Computed values

formula & symmetry & case & method & remark & result & observed \\
\hline
BaO6BrCl & Cc & +2.4% (010) biaxial strain & GGA-PBEsol & - & energy relative to the unstrained cell 2.461 meV/atom; mean in-plane stress, positive in tension 1.030 GPa & - \\
Ag5In3Sn4 & Pmm2 & - & GGA-PBE & - & volume 23.2 Å³ per atom & - \\
tetragonal rutile stannic oxide & - & external pressure of 5 GPa & revPBE+D3(BJ) & without LO-TO splitting & highest zone-center phonon frequency 742 cm⁻¹ & SnO2 (rutile, P42/mnm) at ambient pressure: highest zone-centre phonon 779.2 cm⁻¹ (powder, Raman) \\
HgCd2S2Se & Imm2 & - & GGA-PBEsol & doubtful: the gap is so narrow that the bands may be inverted & hole mass (harmonic mean over directions) 0.080 m_e & - \\
cryolite-type Na3LuF6 & - & in the unit cell of Na3ScF6 & HSE06 hybrid DFT & - & calculated band gap 8.84 eV & - \\
Ta4AlC3 & P6_3/mmc & - & r2SCAN meta-GGA & - & lattice constant a 3.125 Å; lattice constant c 24.15 Å; density 12.79 g/cm³; mean distance to the nearest neighbour 2.275 Å; shortest distance from Ta to its first shell of neighbours 2.167 Å; longest distance from Ta to its first shell of neighbours 2.244 Å & a = 3.087, c = 23.7 Å (β (413 MAX phase)), density 13.18 g/cm³ \\
ordered Mg0.5Zn0.5O & P4/mmm & +2% axial strain in the [100] direction & GGA-PBE & - & mean electron effective mass 0.25 electron masses & - \\
ZrPtS4 & C2/m & - & PET-OMAD-S+D3(BJ) (machine-learned potential) & - & volume 18.6 Å³ per atom & - \\
Rb2Ca2AsSb & P4mm & +1.5% biaxial strain in the (001) plane & DFT-LDA & - & volume 36.0 Å³ per atom & - \\
Cd2TiSiO6 & Fm-3m & - & PW91 & - & calculated band gap 0.41 eV & - \\
ordered In0.5Ga0.5Sb & Cm & P1 ordered phase & GGA-PBEsol & - & lattice constant a 23.20 Å; lattice constant b 4.457 Å; lattice constant c 7.754 Å; density 5.640 g/cm³; mean distance to the nearest neighbour 2.693 Å; β of the conventional cell 109.4 ° & - \\
monoclinic cupric fluoride & - & - & GGA-PBE & not the ground state & calculated band gap 0.00 eV & - \\
rock-salt yttrium mononitride & Fm-3m & - & GGA-PBEsol & without LO-TO splitting & highest zone-center phonon frequency 185 cm⁻¹ & - \\
IrCo & P6_3/mmc & - & DFT-LDA & not the ground state & density of states within about 0.2 eV of the Fermi level 1.470 states/eV per atom; mean Fermi velocity 3.070 10⁵ m/s; spin polarisation near the Fermi level 0.64 %; largest spin moment on one atom 1.345 μB & - \\
niobium phosphide (NbP) & P-6m2 & - & rSCAN & - & volume 15.9 Å³ per atom & - \\
NiAuIn2 & P2/m & - & PET-OMat-S (machine-learned potential) & - & formation energy -0.16 eV per atom & - \\